Calculations on ordered Cd0.5Mg0.375Zn0.125Se0.375Te0.625 (Pm, No. 6) with r2SCAN yield a volume of 31.1 Å³ per atom.
Calculations on the (100) TaSiAs surface (P4/nmm, No. 129) (film thickness 8.7 Å) with rVV10 yield a work function of 4.74 eV.
With RPBE, we obtain for ordered Ba0.5Sr0.5Ti0.5Hf0.5O3 (I-4, No. 82) (remark: doubtful) a hole mass (harmonic mean over directions) of 1.411 m_e.
Calculations on the (110) surface of NiMg (Pm-3m) (8.5 Å film) with r2SCAN+rVV10 (remark: doubtful: it includes the strain energy of another functional's geometry) yield a surface energy of 1.50 J/m².
With PET-MAD-S 1.6 (machine-learned potential), we obtain for the (11-20) Ga2NAs surface (R3m, No. 160) (film thickness 5.4 Å) a surface energy of 0.46 J/m².
With WC, we obtain for a 2D form of antimony trisulfide (in-plane strain ε_xx = ε_yy = -0.5%) a calculated widest gap near the Fermi level of 0.693 eV and a calculated gap between filled and empty levels of 0.693 eV.
Calculations on PbAs2Se2Te2 (R-3m) with PET-OMAD-S (machine-learned potential) (remark: doubtful: it includes the strain energy of another functional's geometry) yield a formation energy of -0.16 eV per atom.
Calculations on a sheet of InGaS2 (R3m) (2 layers) with PBE+D3(BJ) (remark: doubtful) yield an ionization potential of 6.34 eV.
In the lab, GaSe (P-6m2) shows an ionisation energy of 5.4 eV (ultraviolet photoemission in ultrahigh vacuum). Calculations on a 2D form of β-gallium selenide (thickness of 3 layers) with PBE+D3(BJ) yield an ionization potential of 5.30 eV.
Calculations on a (100) film of LaZnSbO (about 8 Å thick (on the ordered crystal's own axes)) with PBEsol yield a calculated smallest direct gap of 0.510 eV.
With optB88-vdW, we obtain for the (010) surface of Ta2VC3 (Immm) (4.4 Å film) a calculated band gap of 0.00 eV.
With PET-MAD-S 1.6 (machine-learned potential), we obtain for the (11-20) CuGaAsBr surface (R3m, No. 160) (film thickness 4.1 Å) a surface energy of 0.38 J/m².